{"formula": "TaMoS2Se2", "sg": "Pmc21", "xc": "r2SCAN+rVV10", "volume per atom [Å^3/atom]": 20.3}
{"formula": "InAl2P2As", "sg": "P6_3mc", "xc": "HSE", "volume per atom [Å^3/atom]": 22.9}
{"formula": "Ba6Zn6Ge3Sn2Si", "sg": "P-62m", "xc": "r²SCAN", "volume per atom [Å^3/atom]": 28.9}
{"formula": "WAu5ZnPd", "sg": "Fmm2", "xc": "r²SCAN", "volume per atom [Å^3/atom]": 16.6}
{"formula": "ordered Hf0.75Ti0.25S0.75Se1.25", "sg": "Pm", "xc": "rVV10", "volume per atom [Å^3/atom]": 23.9}
{"formula": "Mn3Fe2Co6Ge", "sg": "Imm2", "xc": "PET-OMat-S (machine-learned potential)", "volume per atom [Å^3/atom]": 11.7}
{"formula": "Cr12PdRh3", "sg": "Fm-3", "xc": "MS1", "volume per atom [Å^3/atom]": 12.0}
{"formula": "Cr2Rh5", "sg": "C2/c", "xc": "r²SCAN", "volume per atom [Å^3/atom]": 13.1}
{"formula": "ordered LiAl0.25Ga0.75Se2", "sg": "I-4m2", "xc": "HSE", "volume per atom [Å^3/atom]": 23.1}
{"formula": "Nb6CuAsP", "sg": "P-6", "xc": "MS-PBEl", "volume per atom [Å^3/atom]": 16.4}
{"formula": "Ti3Ir3Si2Ge", "sg": "P-6", "xc": "r²SCAN", "volume per atom [Å^3/atom]": 14.7}
{"formula": "ordered GaP0.5Sb0.5", "sg": "Pmc2_1", "xc": "MACE-MPA-0 (machine-learned potential)", "volume per atom [Å^3/atom]": 25.0}
{"formula": "CsLaTe2", "sg": "R3m", "xc": "HSE", "volume per atom [Å^3/atom]": 43.8}
{"formula": "TiTa2NbC4", "sg": "P4mm", "xc": "GGA-PBEsol", "volume per atom [Å^3/atom]": 10.7}
{"formula": "CaRuIrSi2", "sg": "I-4m2", "xc": "r²SCAN", "volume per atom [Å^3/atom]": 16.8}
{"formula": "NpRh3", "sg": "R-3m", "xc": "SOGGA", "remark": "doubtful: the cell isn't fully relaxed", "volume per atom [Å^3/atom]": 15.3, "experiment": "NpRh3 (Pm-3m): volume 16.41 Å³/atom (diffraction)"}
{"formula": "InBiO2", "sg": "R-3m", "xc": "GGA-PBEsol", "volume per atom [Å^3/atom]": 16.7}
{"formula": "Sc2Ni3Sn2", "sg": "Cm", "xc": "MACE-MPA-0 (machine-learned potential)", "volume per atom [Å^3/atom]": 17.1}
{"formula": "ordered In0.5Al0.5P0.75As0.25", "sg": "P3m1", "xc": "CHGNet 0.3.0 (machine-learned potential)", "volume per atom [Å^3/atom]": 23.9}
{"formula": "TiCo6Si6", "sg": "P6/mmm", "xc": "GGA-PBEsol", "volume per atom [Å^3/atom]": 11.4}
{"formula": "honeycomb layered Na3SbCo2O6", "xc": "GGA-PBEsol", "volume per atom [Å^3/atom]": 10.9}
{"formula": "Mg3ZnIn", "sg": "C2/m", "xc": "GGA-PBEsol", "volume per atom [Å^3/atom]": 20.5}
{"formula": "HfZr2Ru3Co3Al3", "sg": "Imm2", "xc": "r²SCAN", "volume per atom [Å^3/atom]": 14.4}
{"formula": "Rb2In2SeS3", "sg": "Pm", "xc": "GGA-PBEsol", "volume per atom [Å^3/atom]": 25.7}